When MgZnSe2 (space group R-3m) is calculated with PBEsol on HSE06 bands + spin-orbit coupling, the mobility of holes parallel to the basal plane at room temperature is 16.67 cm²/(V s), the hole mobility parallel to c at room temperature is 6.507 cm²/(V s), the hole mobility along the stress direction at room temperature is 6.507 cm²/(V s) and the average μh normal to the stress axis at room temperature is 16.67 cm²/(V s). We ran PBEsol on HSE06 bands + spin-orbit coupling on trigonal GaBPSb (space group P3m1, #156) and found that its mobility of holes parallel to the basal plane at room temperature is 2386 cm²/(V s), its hole mobility parallel to c at room temperature is 728.5 cm²/(V s), its hole mobility along the stress direction at room temperature is 728.5 cm²/(V s) and its average μh normal to the stress axis at room temperature is 2386 cm²/(V s). Measurements on Al0.5Ga0.5N (alloy, wurtzite, P63mc) find a hole mobility of 2.7 cm²/(V s) (film, 2.2e+17 carriers per cm³, p-type, Mg-doped, on AlN/sapphire template). We ran PBEsol on HSE06 bands + spin-orbit coupling on CuAu-ordered GaAlN2 (space group P-4m2) and found that its mobility of holes parallel to the basal plane at room temperature is 67.29 cm²/(V s), its hole mobility parallel to c at room temperature is 55.10 cm²/(V s), its in-plane averaged hole mobility μh (strained plane, T = 300 K) is 67.29 cm²/(V s) and its hole mobility μh normal to the plane of strain at room temperature is 55.10 cm²/(V s). When rhombohedral BeZnSe2 (space group R3m, #160) is calculated with PBEsol on HSE06 bands + spin-orbit coupling, the mobility of holes parallel to the basal plane at room temperature is 186.5 cm²/(V s), the hole mobility parallel to c at room temperature is 60.31 cm²/(V s), the in-plane averaged hole mobility μh (strained plane, T = 300 K) is 186.5 cm²/(V s) and the hole mobility μh normal to the plane of strain at room temperature is 60.31 cm²/(V s). When ZnS (phase not stated) is measured, the hole mobility is 10 cm²/(V s) (300 K, high purity) and the hole mobility is 10 cm²/(V s) (300 K, high-purity). When wurtzite ZnS is calculated with PBEsol on HSE06 bands + spin-orbit coupling, the mobility of holes parallel to the basal plane at room temperature is 46.00 cm²/(V s), the hole mobility parallel to c at room temperature is 30.84 cm²/(V s), the in-plane averaged hole mobility μh (strained plane, T = 300 K) is 46.00 cm²/(V s) and the hole mobility μh normal to the plane of strain at room temperature is 30.84 cm²/(V s). We ran PBEsol on HSE06 bands + spin-orbit coupling on rhombohedral ZnSiN2 (space group R-3m, #166) (remark: doubtful) and found that its mobility of holes parallel to the basal plane at room temperature is 43.15 cm²/(V s), its hole mobility parallel to c at room temperature is 87.58 cm²/(V s), its in-plane averaged hole mobility μh (strained plane, T = 300 K) is 65.36 cm²/(V s) and its hole mobility μh normal to the plane of strain at room temperature is 43.15 cm²/(V s). We ran PBEsol on HSE06 bands + spin-orbit coupling on trigonal In2AlN3 (space group P-3m1, #164) and found that its mobility of holes parallel to the basal plane at room temperature is 52.30 cm²/(V s), its hole mobility parallel to c at room temperature is 108.6 cm²/(V s), its hole mobility along the stress direction at room temperature is 108.6 cm²/(V s) and its average μh normal to the stress axis at room temperature is 52.30 cm²/(V s). When 1T-SnS2 is calculated with PBEsol on HSE06 bands + spin-orbit coupling, the mobility of holes parallel to the basal plane at room temperature is 5.692 cm²/(V s), the hole mobility parallel to c at room temperature is 36.11 cm²/(V s), the in-plane averaged hole mobility μh (strained plane, T = 300 K) is 5.692 cm²/(V s) and the hole mobility μh normal to the plane of strain at room temperature is 36.11 cm²/(V s). Experiment gives InN (P63mc) a hole mobility of 30 cm²/(V s) (wurtzite, 300 K). We ran PBEsol on HSE06 bands + spin-orbit coupling on w-InN and found that its mobility of holes parallel to the basal plane at room temperature is 55.61 cm²/(V s), its hole mobility parallel to c at room temperature is 41.76 cm²/(V s), its in-plane averaged hole mobility μh (strained plane, T = 300 K) is 55.61 cm²/(V s) and its hole mobility μh normal to the plane of strain at room temperature is 41.76 cm²/(V s). We ran PBEsol on HSE06 bands + spin-orbit coupling on rhombohedral ordered In0.5Al0.5N (space group R-3m, #166) and found that its mobility of holes parallel to the basal plane at room temperature is 52.16 cm²/(V s), its hole mobility parallel to c at room temperature is 118.9 cm²/(V s), its in-plane averaged hole mobility μh (strained plane, T = 300 K) is 52.16 cm²/(V s) and its hole mobility μh normal to the plane of strain at room temperature is 118.9 cm²/(V s). Experimentally, AlN (P63mc) has a hole mobility of 14 cm²/(V s) (wurtzite, 300 K, intrinsic) and a hole mobility of 14 cm²/(V s) (wurtzite, highest value). We ran PBEsol on HSE06 bands + spin-orbit coupling on 2H-AlN and found that its mobility of holes parallel to the basal plane at room temperature is 26.52 cm²/(V s), its hole mobility parallel to c at room temperature is 153.4 cm²/(V s), its hole mobility along the stress direction at room temperature is 26.52 cm²/(V s) and its average μh normal to the stress axis at room temperature is 89.94 cm²/(V s). We ran PBEsol on HSE06 bands + spin-orbit coupling on rhombohedral ordered Sc0.5Ga0.5N (space group R-3m, #166) (remark: doubtful) and found that its mobility of holes parallel to the basal plane at room temperature is 53.26 cm²/(V s), its hole mobility parallel to c at room temperature is 240.9 cm²/(V s), its in-plane averaged hole mobility μh (strained plane, T = 300 K) is 53.26 cm²/(V s) and its hole mobility μh normal to the plane of strain at room temperature is 240.9 cm²/(V s). We ran PBEsol on HSE06 bands + spin-orbit coupling on trigonal BaAlSiH (space group P3m1, #156) and found that its mobility of holes parallel to the basal plane at room temperature is 122.5 cm²/(V s), its hole mobility parallel to c at room temperature is 68.97 cm²/(V s), its hole mobility along the stress direction at room temperature is 68.97 cm²/(V s) and its average μh normal to the stress axis at room temperature is 122.5 cm²/(V s). In experiments on BP (F-43m), the hole mobility is 500 cm²/(V s) (1e+18 carriers per cm³, 295 K). In experiments on BP (sphalerite, F-43m), the hole mobility is 70 cm²/(V s) (300 K, low-temperature form). In experiments on BP (sphalerite, low-temperature, F-43m), the hole mobility is 70 cm²/(V s) (298 K). When wurtzite BP is calculated with PBEsol on HSE06 bands + spin-orbit coupling (remark: doubtful), the mobility of holes parallel to the basal plane at room temperature is 2109 cm²/(V s), the hole mobility parallel to c at room temperature is 1661 cm²/(V s), the in-plane averaged hole mobility μh (strained plane, T = 300 K) is 1885 cm²/(V s) and the hole mobility μh normal to the plane of strain at room temperature is 2109 cm²/(V s). When LiScS2 (space group R-3m) is calculated with PBEsol on HSE06 bands + spin-orbit coupling, the mobility of holes parallel to the basal plane at room temperature is 46.11 cm²/(V s), the hole mobility parallel to c at room temperature is 17.59 cm²/(V s), the hole mobility along the stress direction at room temperature is 46.11 cm²/(V s) and the average μh normal to the stress axis at room temperature is 31.85 cm²/(V s). When rhombohedral InBPSb (space group R3m, #160) is calculated with PBEsol on HSE06 bands + spin-orbit coupling, the mobility of holes parallel to the basal plane at room temperature is 1181 cm²/(V s), the hole mobility parallel to c at room temperature is 343.2 cm²/(V s), the in-plane averaged hole mobility μh (strained plane, T = 300 K) is 1181 cm²/(V s) and the hole mobility μh normal to the plane of strain at room temperature is 343.2 cm²/(V s). When Janus SnSSe (space group P3m1) is calculated with PBEsol on HSE06 bands + spin-orbit coupling, the mobility of holes parallel to the basal plane at room temperature is 15.25 cm²/(V s), the hole mobility parallel to c at room temperature is 23.44 cm²/(V s), the in-plane averaged hole mobility μh (strained plane, T = 300 K) is 15.25 cm²/(V s) and the hole mobility μh normal to the plane of strain at room temperature is 23.44 cm²/(V s). Measurements on SiC (4H, P63mc) find a hole mobility of 120 cm²/(V s) (in the basal plane, 298 K), a hole mobility of 120 cm²/(V s) (along c, 298 K) and a hole mobility of 115 cm²/(V s). When 2H-SiC (space group P63mc, #186) is calculated with PBEsol on HSE06 bands + spin-orbit coupling, the mobility of holes parallel to the basal plane at room temperature is 141.1 cm²/(V s), the hole mobility parallel to c at room temperature is 119.2 cm²/(V s), the in-plane averaged hole mobility μh (strained plane, T = 300 K) is 130.2 cm²/(V s) and the hole mobility μh normal to the plane of strain at room temperature is 141.1 cm²/(V s). When trigonal ordered ZnS0.5Se0.5 (space group P3m1, #156) is calculated with PBEsol on HSE06 bands + spin-orbit coupling, the mobility of holes parallel to the basal plane at room temperature is 100.8 cm²/(V s), the hole mobility parallel to c at room temperature is 27.30 cm²/(V s), the in-plane averaged hole mobility μh (strained plane, T = 300 K) is 100.8 cm²/(V s) and the hole mobility μh normal to the plane of strain at room temperature is 27.30 cm²/(V s). We ran PBEsol on HSE06 bands + spin-orbit coupling on trigonal YScAlN3 (space group P3m1, #156) and found that its mobility of holes parallel to the basal plane at room temperature is 206.7 cm²/(V s), its hole mobility parallel to c at room temperature is 511.0 cm²/(V s), its in-plane averaged hole mobility μh (strained plane, T = 300 K) is 206.7 cm²/(V s) and its hole mobility μh normal to the plane of strain at room temperature is 511.0 cm²/(V s). We ran PBEsol on HSE06 bands + spin-orbit coupling on Al2PSb (space group P-4m2) and found that its mobility of holes parallel to the basal plane at room temperature is 763.6 cm²/(V s), its hole mobility parallel to c at room temperature is 435.2 cm²/(V s), its hole mobility along the stress direction at room temperature is 435.2 cm²/(V s) and its average μh normal to the stress axis at room temperature is 763.6 cm²/(V s).